YScGe2O7 [C2, No. 5], neutral O vacancy defect (site 3 of 4), periodic cell with 33 atoms | DFT (LDA) | computed largest spacing between adjacent energy levels near the Fermi level 3.138 eV | computed energy of the lowest unoccupied state relative to the highest occupied state 3.138 eV
rhombohedral BiAlO3 [R3c, No. 161] | r2SCANh | computed largest spacing between adjacent energy levels near the Fermi level 4.225 eV | computed energy of the lowest unoccupied state relative to the highest occupied state 4.225 eV
CdHg2ZnTe4 [P-42m, No. 111], Mg substitutional on Zn, 1-in-4 replacement | DFT-HSE06 | computed largest spacing between adjacent energy levels near the Fermi level 0.928 eV | computed energy of the lowest unoccupied state relative to the highest occupied state 0.928 eV
In2Al2PAs3 [Pmm2] | HISS | computed largest spacing between adjacent energy levels near the Fermi level 2.157 eV | computed energy of the lowest unoccupied state relative to the highest occupied state 2.157 eV
CdHgZn2Te4 [Amm2, No. 38], neutral Cd-on-Hg antisite defect, periodic cell with 32 atoms | DFT-HSE06 | computed largest spacing between adjacent energy levels near the Fermi level 1.345 eV | computed energy of the lowest unoccupied state relative to the highest occupied state 1.345 eV
ordered Ge0.75Si0.25 [Cmcm, No. 63], neutral Si-on-Ge antisite defect (next to 4 Ge), periodic cell with 32 atoms | Hartree-Fock+SOC | computed largest spacing between adjacent energy levels near the Fermi level 5.830 eV | computed energy of the lowest unoccupied state relative to the highest occupied state 5.830 eV
AlSBr [C2/m, No. 12], Mg substitutional on Al, 1-in-12 replacement | SCAN+rVV10 | computed largest spacing between adjacent energy levels near the Fermi level 3.222 eV | computed energy of the lowest unoccupied state relative to the highest occupied state 0.443 eV
BaSrTiSe4 [P21/m], neutral Ti vacancy, 28-atom cell | PBE0 | computed largest spacing between adjacent energy levels near the Fermi level 2.986 eV | computed energy of the lowest unoccupied state relative to the highest occupied state 2.986 eV
2H-AgAlO2, Au substitutional on Ag, 1-in-8 replacement | DFT-HSE06 | computed largest spacing between adjacent energy levels near the Fermi level 2.469 eV | computed energy of the lowest unoccupied state relative to the highest occupied state 2.469 eV; vs experimental value: undoped AgAlO2 (β, cristobalite type): band gap = 2.95 eV
TiS3 [P21/m], Ni substituting for S (site 2 of 3), 4.17% Ni | DFT-HSE06 | computed largest spacing between adjacent energy levels near the Fermi level 0.860 eV | computed energy of the lowest unoccupied state relative to the highest occupied state 0.860 eV; vs experimental value: undoped TiS3 (P21/m): band gap = 1.3 eV
ordered W0.2Mo0.8Se2 [Cm, No. 8], Br substitutional on Se (site 2 of 10), 1-in-20 replacement | r2SCAN+D3(BJ) | computed largest spacing between adjacent energy levels near the Fermi level 0.906 eV | computed energy of the lowest unoccupied state relative to the highest occupied state 0.000 eV; vs experimental value: undoped W0.2Mo0.8Se2 (alloy, P63/mmc): smallest direct gap = 1.55 eV (single crystal, 300 K, A exciton transition energy, exciton binding not added, piezoreflectance)
CuAlBr4 [P-42c, No. 112] | SCAN0 | computed largest spacing between adjacent energy levels near the Fermi level 4.903 eV | computed energy of the lowest unoccupied state relative to the highest occupied state 4.903 eV; vs experimental value: optical gap = 4.39 eV (powder, diffuse reflectance onset)
Mg3Cd2HgS6 [P3m1, No. 156], Li substitutional on Hg, 1-in-4 replacement | M06-SX | computed largest spacing between adjacent energy levels near the Fermi level 2.508 eV | computed energy of the lowest unoccupied state relative to the highest occupied state 0.000 eV
HP3-SiS2, Pb substitutional on Si, 25% Pb doping | DD-r2SCANH | computed largest spacing between adjacent energy levels near the Fermi level 2.972 eV | computed energy of the lowest unoccupied state relative to the highest occupied state 2.972 eV
Mg2AgInS4 [Cm, No. 8], neutral S vacancy defect (next to 1 Ag, 2 In and 1 Mg), periodic cell with 32 atoms | DD-r2SCANH | computed largest spacing between adjacent energy levels near the Fermi level 1.675 eV | computed energy of the lowest unoccupied state relative to the highest occupied state 1.675 eV
AgIn5S4Se4 [P-42m, No. 111], neutral In vacancy defect (next to 4 S), periodic cell with 28 atoms | HISS (remark: doubtful: the run may have ended in a false, metastable or unconverged electronic or spin state) | computed largest spacing between adjacent energy levels near the Fermi level 1.361 eV | total magnetic moment per cell 1 Bohr magnetons | largest atomic spin magnetic moment 0.204 Bohr magnetons